{"compound": "ScInCd2Al2O8", "space_group": "Pm", "method": "DFT-PBE", "E_form [eV atom⁻¹]": -2.2}
{"compound": "NaCl-type lanthanum antimonide", "method": "DFT-PBE", "remark": "doubtful: it includes the strain energy of another functional's geometry", "E_form [eV atom⁻¹]": -1.3, "lab value": "formation enthalpy = -70.8 kcal/mol (NaCl type)"}
{"compound": "monoclinic Al2 In1 O6 Sc1", "space_group": "Cm, No. 8", "method": "DFT (LDA)", "remark": "doubtful: it includes the strain energy of another functional's geometry", "E_form [eV atom⁻¹]": -3.0}
{"compound": "rhombohedral Li1 Na3 Nb4 O12", "space_group": "R3, No. 146", "method": "rSCAN", "remark": "doubtful: it includes the strain energy of another functional's geometry", "E_form [eV atom⁻¹]": -2.8}
{"compound": "rhombohedral indium monotelluride", "space_group": "R3m, No. 160", "method": "SevenNet-0 (machine-learned potential)", "remark": "doubtful: it includes the strain energy of another functional's geometry", "E_form [eV atom⁻¹]": -0.3, "lab value": "InTe (I4/mcm): formation enthalpy = -71.2 kJ/mol, or -0.369 eV/atom (298.15 K, direct synthesis in a calorimetric bomb)"}
{"compound": "rhombohedral Bi1 Sb1 Se3", "space_group": "R3m, No. 160", "method": "DFT (LDA)", "E_form [eV atom⁻¹]": -0.3}
{"compound": "tetragonal Cu1 O2 Sn1", "space_group": "P4mm, No. 99", "method": "PBEsol+D3(BJ)", "remark": "doubtful: it includes the strain energy of another functional's geometry", "E_form [eV atom⁻¹]": -0.8}
{"compound": "TiNiSi4", "space_group": "R-3m", "method": "DFT-PBEsol", "E_form [eV atom⁻¹]": -0.4}
{"compound": "monoclinic cadmium metastannate", "space_group": "C2/m, No. 12", "method": "DFT-PBEsol", "remark": "doubtful: it includes the strain energy of another functional's geometry", "E_form [eV atom⁻¹]": -1.3}
{"compound": "ZrBe5", "space_group": "R32", "method": "DFT-r2SCAN", "E_form [eV atom⁻¹]": 0.4}
{"compound": "PbSb2O6", "space_group": "P-31m", "method": "DFT (LDA)", "E_form [eV atom⁻¹]": -1.4}
{"compound": "luzonite-type AlGa3As4", "method": "PBEsol+D3(BJ)", "E_form [eV atom⁻¹]": -0.3}
{"compound": "CuSeS", "space_group": "Pmn21", "method": "PET-OMAD-S (machine-learned potential)", "E_form [eV atom⁻¹]": -0.1}
{"compound": "tetragonal Ge1 Mo1 Si1", "space_group": "I4mm, No. 107", "method": "DFT-r2SCAN", "remark": "doubtful: it includes the strain energy of another functional's geometry", "E_form [eV atom⁻¹]": -0.3}
{"compound": "monoclinic Al1 Ga3 In2 Sb6", "space_group": "Cm, No. 8", "method": "DFT-r2SCAN", "E_form [eV atom⁻¹]": 0.0}
{"compound": "orthorhombic Cd1 Na4 S4 Zn1", "space_group": "I222, No. 23", "method": "DFT-PBEsol", "E_form [eV atom⁻¹]": -0.9}
{"compound": "cubic Au3 Na1", "space_group": "Fm-3m, No. 225", "method": "DFT-PBE", "E_form [eV atom⁻¹]": -0.1}
{"compound": "monoclinic I1 Mn1 Sb1 Se2", "space_group": "C2/m, No. 12", "method": "SCAN", "remark": "doubtful: it includes the strain energy of another functional's geometry", "E_form [eV atom⁻¹]": -0.6}
{"compound": "Pt2Mo-type VNi2", "space_group": "Immm, No. 71", "method": "DFT-PBE", "remark": "doubtful: it includes the strain energy of another functional's geometry", "E_form [eV atom⁻¹]": -0.2}
{"compound": "orthorhombic Mo1 Re1 S2 Te2", "space_group": "Imm2, No. 44", "method": "PET-OMat-S (machine-learned potential)", "E_form [eV atom⁻¹]": -0.5}
{"compound": "orthorhombic Ru2 Si1", "space_group": "Pnma, No. 62", "method": "optB86b-vdW", "remark": "doubtful: it includes the strain energy of another functional's geometry", "E_form [eV atom⁻¹]": -0.4}
{"compound": "HfZrSeSO4", "system": "sheet", "method": "DFT-PBE", "E_form [eV atom⁻¹]": -2.2}
{"compound": "tetragonal As2 Pd2 Sr1", "space_group": "I4/mmm, No. 139", "method": "DFT-PBEsol", "E_form [eV atom⁻¹]": -0.8}
{"compound": "zinc-blende SiGe", "space_group": "F-43m, No. 216", "method": "DFT-PBE", "E_form [eV atom⁻¹]": 0.0}
{"compound": "rhombohedral Bi1 Ge1 Sb1 Se4", "space_group": "R3m, No. 160", "system": "nanosheet, 1 ML", "method": "DFT (LDA)", "E_form [eV atom⁻¹]": -0.2}
{"compound": "Ba2Ca2HfTi3O12", "space_group": "P-4", "method": "MACE-MPA-0 (machine-learned potential)", "E_form [eV atom⁻¹]": -3.3}
{"compound": "hexagonal Nb1 Se2 Te2 W1", "space_group": "P-6m2, No. 187", "method": "DFT-PBE", "remark": "doubtful: it includes the strain energy of another functional's geometry", "E_form [eV atom⁻¹]": -0.5}
{"compound": "trigonal Co2 Rh1", "space_group": "P-3m1, No. 164", "method": "PET-OMat-S (machine-learned potential)", "E_form [eV atom⁻¹]": 0.1}
{"compound": "hexagonal Hf1 N6 Nb2 Zr3", "space_group": "P-6m2, No. 187", "method": "MACE-MPA-0 (machine-learned potential)", "E_form [eV atom⁻¹]": -1.5}
{"compound": "LaCu2Pt3", "space_group": "Cmmm", "method": "DFT-r2SCAN", "E_form [eV atom⁻¹]": -0.7}
{"compound": "Fe2AsI", "space_group": "P4mm", "method": "MACE-MPA-0 (machine-learned potential)", "remark": "doubtful: it includes the strain energy of another functional's geometry", "E_form [eV atom⁻¹]": 0.2}
{"compound": "4H-tin(IV) sulfide", "space_group": "P63mc, No. 186", "system": "nanosheet, 1 ML", "method": "PBE+D3(BJ)", "E_form [eV atom⁻¹]": -0.5}